First-principles data

## NiLa2O4 (Fmmm)
WC results
maximum spin magnetic moment on a single atom: 1.213 μB
measured: NiLa2O4 (P42/ncm): ordered moment 1.7 μB (for Ni, roughly)

## AlGaAg2O4 (P-3m1)
SevenNet-l3i5 (machine-learned potential) results
mean atomic volume: 12.0 Å^3/atom

## In2PAs (R3m)
r²SCAN results
lowest ω_opt(Γ) (< 0 if imaginary): 49.49 cm-1

## ordered Hf0.25Zr0.75Se2 (P-3m1), (0001)-plane biaxial strain: -0.8%
GFN1-xTB (tight binding) results
remark: doubtful: it relaxed to a cell whose proportions differ from the given one's by over 8%
mean atomic volume: 24.5 Å^3/atom

## CrYGe3 (P63/mmc), spin-polarized, FM
optB88-vdW results
electronic density of states near the Fermi level (within about 0.2 eV): 0.350 states/eV per atom
DOS spin polarization near EF: -52.50 %
maximum spin magnetic moment on a single atom: 1.417 μB

## ordered Hf0.5Zr0.5O2, 2D slab
GLLB-SC results
calculated electronic band gap: 7.72 eV

## Fe2MnMg3 (Fd-3m)
GGA-PBE results
maximum spin magnetic moment on a single atom: 2.670 μB

## Fe3Zr2Ge (P63/mmc), under biaxial strain of -3.6% in the (0001) plane, other dimensions fixed
LDA results
electronic density of states near the Fermi level (within about 0.4 eV): 0.824 states/eV per atom
DOS spin polarization near EF: -13.08 %
maximum spin magnetic moment on a single atom: 1.203 μB
E_strained − E_unstrained: 59.67 meV per atom
mean in-plane stress σ∥ (positive = tensile): -20.91 GPa

## wurtzite SiGe (P63mc), -1.2% uniaxial strain along [0001]
Tersoff (force field) results
remark: without LO-TO splitting
maximum zone-center phonon frequency (no LO-TO splitting): 455 cm-1
measured: Si0.5Ge0.5 (diamond-type random alloy, Fd-3m): highest zone-centre phonon 490 cm⁻¹ (film, 300 K, Raman scattering)

## TaMoSe3Te (P3m1), -1.5% uniaxial strain along [1-100], other dimensions held
rev-vdW-DF2 results
average nearest-neighbour interatomic distance: 2.597 Å
shortest bond length from Se to its first coordination sphere: 2.554 Å
largest Se–ligand distance in the first coordination shell: 2.580 Å

## SnCu2Ag (Pmn21), under biaxial strain of +1% in the (001) plane, other dimensions fixed
GGA-PBEsol results
average nearest-neighbour interatomic distance: 2.718 Å
shortest bond length from Cu to its first coordination sphere: 2.693 Å
largest Cu–ligand distance in the first coordination shell: 3.105 Å

## 2H-VS2 (P63/mmc), on the lattice of TaS2
LDA results
electronic density of states near the Fermi level (within about 0.2 eV): 0.819 states/eV per atom
DOS spin polarization near EF: -41.11 %
maximum spin magnetic moment on a single atom: 0.529 μB

## Ga4SbP4As (R3m)
PET-MAD-S 1.6 (machine-learned potential) results
mean atomic volume: 22.6 Å^3/atom

## AlB5N6 (P-62m), uniaxial strain ε = -4.5% along [1-100]
HSE06@PBE results
calculated electronic band gap: 5.03 eV

## Ni2SiO4 (Fd-3m), spin-polarized, FM
r²SCAN results
maximum spin magnetic moment on a single atom: 1.645 μB
measured: Ni2SiO4 (Pnma): ordered moment 2.03 μB (for Ni, 2 K, neutron powder diffraction)

## NbP (I41md), uniaxial strain ε = -1.6% along [110]
r²SCAN results
mean ε_trans: 0.387 %